- LaAlTaNbO8 [P2]: DFT (PBEsol) (remark: doubtful: the cell and its end members may not have kept one structure) mixing energy relative to LaAlTa2O8 and LaAlNb2O8 in the P2 structure -1.396 meV per atom
- Ca2Rh4InGa3 [P-4m2], neutral In-on-Rh antisite (site 1 of 3), 30-atom cell, from the pure elements: DFT (r2SCAN) formation energy E_f 1.69 eV
- LaY2Ni4Zn2 [C2/m]: DFT (PBEsol) (remark: without LO-TO splitting) top zone-centre optical mode 263 1/cm
- ordered AlP0.6As0.4 [Cm], (010) facet, film thickness 7.8 Å: PBEsol+D3(BJ) conduction band minimum below the vacuum level 4.37 eV
- Fe5CoNi4 [P4/mmm], (110) surface, 7.0 Å film: HSE12s (remark: doubtful: it includes the strain energy of another functional's geometry) surface energy per unit area 1.19 J/m2
- CsCa2O6I [R3]: HLE16 conduction-band effective mass 1.82 m_0
- Pd2SnTe3Se3 [Cm], point defect Pd(Se)⁰ (next to 3 Pd), supercell of 27 atoms: SOGGA (remark: doubtful) N(E) within ~0.4 eV of EF 0.444 states/eV per atom
- WPt2Ni [I4/mmm]: DFT (r2SCAN) volume per atom 14.1 Å3/atom
- Hg3S2Se [Cmc21], (010) facet, film thickness 7.3 Å: hybrid DFT (HSE06) conduction band minimum below the vacuum level 4.53 eV
- SnGe4Si9 [R3m], point defect V(Ge)⁰ (next to 1 Si and 3 Sn), relative to the pure elements, supercell of 42 atoms: PET-OMat-S (machine-learned potential) formation energy E_f 0.31 eV
- Co5PtAl6 [Cmmm], neutral Al-on-Co antisite (site 3 of 3), 36-atom cell, from the pure elements: DFT (PBEsol) formation energy E_f 1.43 eV
- Fr3OI [P63/mmc], point defect N(O), 1-in-6 replacement: r²SCAN0 calculated largest energy gap near the Fermi level 2.083 eV, calculated highest occupied to lowest unoccupied eigenvalue gap 2.083 eV, total spin magnetic moment of the cell 1 Bohr magnetons, maximum spin magnetic moment on a single atom 0.621 Bohr magnetons
- Cs3Rb2AuSb2 [R-3m]: PET-OMAD-S (machine-learned potential) elastic constant C44 4.33 GPa, maximum zone-centre vibrational frequency of the computational cell 163.5 1/cm, polycrystalline Poisson's ratio ν (Hill average) 0.294, longitudinal acoustic velocity (polycrystalline average) 2.209 km/s, transverse acoustic velocity vT in polycrystalline form 1.194 km/s, elastic-constant Debye temperature TD 114.9 K
- Ti3Fe8Pt [P3m1], neutral Ti vacancy (next to 12 Fe, 1 Pt and 3 Ti), 36-atom cell, from the pure elements: r²SCAN+rVV10 (remark: doubtful: it includes the strain energy of another functional's geometry) formation energy E_f 4.06 eV
- Sb3Se4, neutral Se vacancy (6-fold site) in a sheet, 28-atom cell: DFT (r2SCAN) (remark: doubtful: the average over energy may be far from the value at the Fermi level itself, and can even change the other way) N(E) within ~0.4 eV of EF 0.190 states/eV per atom
- CuPdAu10 [C2/m]: WC calculated bandgap energy 0.00 eV
- Ba3Mg2Zn [P4/mmm], (101) facet, film thickness 11.7 Å: DFT (PBEsol) work function 2.65 eV
- cubic HfV2O7 [Pa-3]: hybrid DFT (HSE06) a-axis length 8.865 Å [observed: a = 8.753 Å (diffraction)]
- ordered Ta0.5Nb0.5W2 [P-3m1]: DFT (PBEsol) N(E) within ~0.2 eV of EF 0.426 states/eV per atom, modulus of rigidity (Hill average) 120.9 GPa, isotropic Young's modulus in the Voigt–Reuss–Hill (VRH) scheme 317.1 GPa, elastic constant C11 435.3 GPa, elastic constant C12 195.7 GPa, elastic constant C13 208.6 GPa
- TaCuGe [Pnma], neutral Ge vacancy, 24-atom cell: DFT (PBEsol) N(E) within ~0.4 eV of EF 0.376 states/eV per atom
- Zr2Ti3Ge4 [P21/c], (100) facet, film thickness 13.0 Å: DFT (PBEsol) N(E) within ~0.2 eV of EF 0.751 states/eV per atom
- UFe2P2 [I4/mmm], point defect Nb(U), 1-in-5 replacement: DFT (PBEsol) substitution energy E_sub 0.51 eV
- CaYAuSn [F-43m], (110) facet, film thickness 7.8 Å: DFT (r2SCAN) (remark: doubtful) N(E) within ~0.2 eV of EF 0.329 states/eV per atom
- InGa2N2As [Imm2], (100) facet, film thickness 6.9 Å: DFT (r2SCAN) N(E) within ~0.2 eV of EF 0.046 states/eV per atom
- AgCu2PS4 [Pmn21]: DFT (PBEsol) strong-absorption onset (α = 10 μm⁻¹) 2.059 eV, reflectivity R(λ = 589 nm) 33.92 %, real refractive index (589 nm) 3.715, 589 nm extinction coefficient 0.506, real refractive index (193 nm) 2.288, 193 nm extinction coefficient 1.679
- Ga6N3PAs2 [P31m]: hybrid DFT (HSE06) N(E) within ~0.4 eV of EF 0.063 states/eV per atom
- Ag2BiO4 [I41/a]: SevenNet-0 (machine-learned potential) modulus of rigidity (Hill average) 36.55 GPa, isotropic Young's modulus in the Voigt–Reuss–Hill (VRH) scheme 97.60 GPa, elastic constant C11 145.4 GPa, elastic constant C12 69.89 GPa, elastic constant C13 67.99 GPa, elastic constant C33 191.4 GPa
- ordered MgS0.2Se0.8 [I-4]: PBEsol+D3(BJ) (remark: doubtful: it includes the strain energy of another functional's geometry) E_form -1.23 eV/atom
- AgMnO4 [P21/c], (010) surface, 4.2 Å film: r²SCAN+rVV10 calculated direct band gap 1.501 eV
- TaMoS2Se2 [P3m1], point defect Mo(i)⁰, relative to the pure elements, supercell of 36 atoms: r²SCAN+rVV10 (remark: doubtful: the cells may differ in a second way, such as a distortion that only some of them made, so their differences needn't come from the stated change) formation energy E_f 2.76 eV
- Ag3TeS3F [R3m]: M06-HF median optical transition energy E_med 12.34 eV
- Ba2Ag3Al4Sn [P-4m2], point defect V(Al)⁰ (site 1 of 3), relative to the pure elements, supercell of 30 atoms: r²SCAN+SOC (remark: doubtful: it includes the strain energy of another functional's geometry) formation energy E_f 0.88 eV